Computed values

Within PET-MAD-S 1.6 (machine-learned potential), AgInCl4 (I-4) (at 3 GPa) is found to have a volume of 25 Å³ per atom. HgZn₃SeTe₃ (R3m) was studied in r2SCAN+D3(BJ)-ATM, where its electron effective mass equals 0.06 electron masses. Within hybrid DFT (HSE06), Cd₃Zn₃S₂Se₄ (P3m1) (-1.6% uniaxial deformation along [1-100]) is found to have a calculated smallest direct gap of 1.725 eV, an energy relative to the unstrained cell of 1.160 meV/atom and a uniaxial stress, positive in tension of -0.926 GPa. SnS (Cmc2₁) (at a pressure of 4 GPa) was studied in TASK, where its calculated band gap equals 0.8 eV. Experiment gives SnS (alpha-SnS, orthorhombic Pnma) at ambient pressure a band gap of 1.05 eV. Within DFT-PBEsol, CaZnBr₂ (R-3m) is found to have a hole mass (harmonic mean over directions) of 1.382 m_e, a shear modulus (Hill average) of 4.26 GPa, a Young's modulus (Hill average) of 10.74 GPa, an elastic constant C11 of 23.49 GPa and an elastic constant C12 of 5.30 GPa. Within DFT-PBEsol, NiPd3In2 (P-3m1) is found to have a volume of 16 Å³ per atom. Within DFT-PBEsol, AlGa₃SnAs₂Se (Cm) is found to have a volume of 25 Å³ per atom. Within DFT (r2SCAN), CsRbInGaO₄ (I-4) (at a pressure of 9 GPa) is found to have a lowest optical phonon at the zone centre (negative if imaginary) of 87.97 cm⁻¹, a mean electronic relative permittivity of 3.466 and a long-wavelength refractive index (mean over directions) of 1.862.